First-principles data

| crystal | space group | case | lab value | functional | result |
|---|---|---|---|---|---|
| InGaAs$_2$ | Cm, no. 8 | ε$_{biax}$ = +0.75% in the (001) plane | Ga0.5In0.5As (alloy, F-43m): band gap 0.72 eV (polycrystal, 300 K, direct, n = 5e16 to 2.5e18 cm-3, photoconductivity) | r2SCAN+rVV10 | calculated minimum direct band gap 0.334 eV |
| orthorhombic BaSi2 | Pnma | +1% uniaxial strain along [001] | BaSi2 (Pnma): smallest direct gap 1.39 eV (film, 500 nm, 295 K, direct absorption edge from photocurrent spectrum) | r2SCAN | calculated minimum direct band gap 1.160 eV |
| LuAlWO$_6$ | P312, no. 149 | constrained to the LaAlWO$_6$ lattice | - | AK13 | calculated minimum direct band gap 3.623 eV |
| AgCuHgSnSe$_4$ | I-4, no. 82 | - | - | HSE06 | calculated minimum direct band gap 0.246 eV |
| Cd$_2$ZnS$_3$ | P6$_3$mc, no. 186 | - | - | GW (G0W0@r2SCAN) | calculated minimum direct band gap 2.490 eV |
| AgZnSO$_4$F | C2/c, no. 15 | constrained to the NaZnSO$_4$F lattice | - | HSE06 | calculated minimum direct band gap 4.713 eV |
| Cs$_2$PdH$_4$ | P4$_2$/mnm, no. 136 | +3.6% axial strain in the [001] direction | - | PBEsol | calculated minimum direct band gap 2.936 eV |
| MgGe$_3$S$_2$Se$_2$ | R-3m, no. 166 | - | - | PBEsol | calculated minimum direct band gap 0.359 eV |
| CaMg$_5$Bi$_4$ | P-3m1, no. 164 | - | - | WC | calculated minimum direct band gap 0.146 eV |
| Cs$_2$LiAlF$_6$ | P-3m1, no. 164 | constrained to the Cs$_2$LiRhF$_6$ lattice | - | DSH | calculated minimum direct band gap 13.21 eV |
| SiGe | P3m1, no. 156 | - | - | LDA | calculated minimum direct band gap 0.596 eV |
| Cs$_2$TeCl$_4$I$_2$ | I4/mmm, no. 139 | 4.5 GPa | - | DD-RSH-CAM | calculated minimum direct band gap 2.682 eV |
| MgCd$_2$ZnSe$_4$ | Pm, no. 6 | 0.5 GPa | - | LDA | calculated minimum direct band gap 0.920 eV |
| AgCd$_2$InSe$_4$ | Cm, no. 8 | - | - | HSE06 | calculated minimum direct band gap 0.737 eV; reciprocal of the direction-averaged inverse hole effective mass 0.303 m₀ |
| anatase HfO$_2$ | I4$_1$/amd, no. 141 | 3 GPa | HfO2 (monoclinic, P21/c) at ambient pressure: smallest direct gap 5.61 eV (powder, 300 K, diffuse reflectance) | PBEsol | calculated minimum direct band gap 4.662 eV |
| TaMnFeSn | F-43m, no. 216 | - | - | r2SCAN | calculated minimum direct band gap 0.631 eV |
| MgLu$_2$GeO$_6$ | R3, no. 146 | ε$_{biax}$ = +2.4% in the (0001) plane | - | revPBE0 | calculated minimum direct band gap 6.358 eV |
| Al$_3$PAs$_2$ | P3m1, no. 156 | 6 GPa | - | HSE06 | calculated minimum direct band gap 3.300 eV |
| Ru2CO | R3m | - | - | HSEsol | calculated minimum direct band gap 1.223 eV |
| ScCd2BiO6 | R3 | on the lattice of ScZn2BiO6 | - | HSE06 | calculated minimum direct band gap 3.330 eV |
| AuGaTe$_2$ | P1, no. 1 | ε$_{biax}$ = -1% in the (001) plane | - | LDA | calculated minimum direct band gap 0.738 eV |
| InGaO$_3$ | Pcca, no. 54 | constrained to the BiGaO$_3$ lattice | unstrained InGaO3 (β-Ga2O3 type, C2/m): band gap 3.3 eV (approximate) | N12-SX | calculated minimum direct band gap 2.614 eV |
| Sc$_2$GaAlN$_4$ | C2/m, no. 12 | 8 GPa | - | HSE06 | calculated minimum direct band gap 2.791 eV |
| PtGeSe | Pca2$_1$, no. 29 | - | - | LDA | calculated minimum direct band gap 0.886 eV |